## chalcopyrite cadmium germanium diphosphide (101) surface [I-42d, no. 122], terminated by a half layer of P over Cd, from the bulk band edges
DFT-HSE06 results
IP: 5.0 eV

## trigonal Na2GeTeO6 (0001) surface [P-31c, no. 163], terminated by Na over 3 O, from the bulk band edges
DFT-r2SCAN results
IP: 5.2 eV

## Ca3InN3 [Cmcm], (111) surface, ending in Ca over CaN, from the bulk band edges
DFT-HSE06 results
IP: 3.1 eV

## monoclinic ZnMnSi2O6 (100) surface [C2/c, no. 15], terminated by O over O, Si, a half layer of O and ZnMn, from the bulk band edges
DFT-HSE06 results
IP: 7.9 eV

## orthorhombic K2NaGaP2 (010) surface [Ibam, no. 72], terminated by K over P, from the bulk band edges
r2SCAN+rVV10 results
IP: 2.2 eV

## monoclinic AgCdInSe3 (010) surface [Cm, no. 8], terminated by AgCdInSe3 over AgCdInSe3, from the bulk band edges
r2SCAN+rVV10 results
IP: 5.4 eV

## orthorhombic calcium magnesium silicide (CaMgSi) [Pnma, no. 62], (100)-oriented surface, terminated by Ca over Mg, from the bulk band edges
DFT-r2SCAN results
IP: 2.0 eV

## triclinic Cu4Ga3AlSe8 (10-1) surface [P1, no. 1], terminated by Cu2GaAlSe4 over Cu2Ga2Se4, from the bulk band edges
DFT-r2SCAN results
IP: 5.2 eV

## orthorhombic Ba2ZnAs2 (010) surface [Ibam, no. 72], terminated by Ba over As, from the bulk band edges
r2SCAN+rVV10 results
IP: 2.8 eV

## SrGaSbO [P63mc], (10-10) surface, ending in half a plane of Ga2O2 over SrSb, from the bulk band edges
DFT-HSE06 results
IP: 3.9 eV

## Pb3SnTe4 [Pm-3m], (100) surface, ending in Pb2Te2 over PbSnTe2, from the bulk band edges
r2SCAN+rVV10 results
IP: 3.8 eV

## tetragonal Ag2AlBSe4 (102) surface [I-4, no. 82], terminated by Se over Ag2AlBSe, from the bulk band edges
DFT-HSE06 results
IP: 6.2 eV

## monoclinic LiCaGaN2 (010) surface [P21/c, no. 14], terminated by LiN over CaGaN, from the bulk band edges
DFT-HSE06 results
IP: 3.7 eV

## monoclinic Cd2Mn3O8 (001) surface [C2/m, no. 12], terminated by Cd over 2 O, from the bulk band edges
DFT-HSE06 results
IP: 6.7 eV

## orthorhombic Ho3GaO6 (110) surface [Cmc21, no. 36], terminated by O over Ho, from the bulk band edges
DFT-HSE06 results
remark: 4f levels left out
IP: 6.3 eV

## half-Heusler HfPdSn (111) surface, terminated by Hf over Pd, from the bulk band edges
DFT-HSE06 results
IP: 3.8 eV

## cubic TiMnIrGe (100) surface [F-43m, no. 216], terminated by a half layer of MnIr over TiGe, from the bulk band edges
DFT-r2SCAN results
IP: 3.6 eV

## Dy4B4O11F2 [C2/c], (001) surface, ending in B over O and O, from the bulk band edges
DFT-HSE06 results
remark: 4f levels left out
IP: 7.9 eV

## monoclinic CsSbS2 (110) surface [P21/c, no. 14], terminated by Cs over S, from the bulk band edges
DFT-HSE06 results
IP: 4.7 eV

## monoclinic ditin trisulfide (Sn2S3) [P21/m, no. 11], (10-1)-oriented surface, terminated by SnS over S, from the bulk band edges
r2SCAN+rVV10 results
IP: 5.4 eV
observed: Sn2S3 (Pnma): ionisation energy = 4.66 eV (single crystal, XPS valence band edge and secondary electron cutoff)

## double perovskite Sr2NdSbO6 (001) surface, terminated by 2 O over NdSb, from the bulk band edges
DFT-HSE06 results
remark: 4f levels left out
IP: 6.3 eV

## In3AsP2 [Cc], (101) surface, ending in In3AsP2 over In3AsP2, from the bulk band edges
r2SCAN+rVV10 results
IP: 5.3 eV

## monoclinic silver lanthanum double tungstate (LaAgW2O8) [C2/m, no. 12], (110)-oriented surface, terminated by O over O and LaAgO2, from the bulk band edges
DFT-HSE06 results
IP: 7.3 eV

## orthorhombic Sr2YGaS5 (100) surface [Cmc21, no. 36], terminated by Sr2YGaS5 over Sr2YGaS5, from the bulk band edges
DFT-r2SCAN results
IP: 5.4 eV

## monoclinic Sr2P2S6 (010) surface [P21/c, no. 14], terminated by S over S, from the bulk band edges
DFT-HSE06 results
IP: 6.9 eV

## T2-MgAl2C2 (0001) surface, terminated by Al over C, from the bulk band edges
DFT-r2SCAN results
IP: 3.8 eV

## tetragonal Si2BP (101) surface [I-42d, no. 122], terminated by Si over P, from the bulk band edges
DFT-r2SCAN results
IP: 4.9 eV

## monoclinic Hg2SnS2Br2 (10-2) surface [P21/c, no. 14], terminated by S over Hg, S and Sn, from the bulk band edges
DFT-HSE06 results
IP: 5.8 eV

## triclinic In4Sn3O12 (310) surface [P1, no. 1], terminated by InO3 over In3Sn2O6, from the bulk band edges
DFT-HSE06 results
IP: 7.7 eV

## Rb2Zn3S4 [Ibam], (011) surface, ending in ZnS over Rb, from the bulk band edges
DFT-HSE06 results
IP: 6.0 eV

## monoclinic PrVO3 (10-1) surface [P21/c, no. 14], terminated by 2 O over O, from the bulk band edges
r2SCAN+U results
remark: 4f levels left out
IP: 4.0 eV

## orthorhombic Ba3GaS4Br (100) surface [Pnma, no. 62], terminated by Br over S, from the bulk band edges
DFT-HSE06 results
IP: 6.4 eV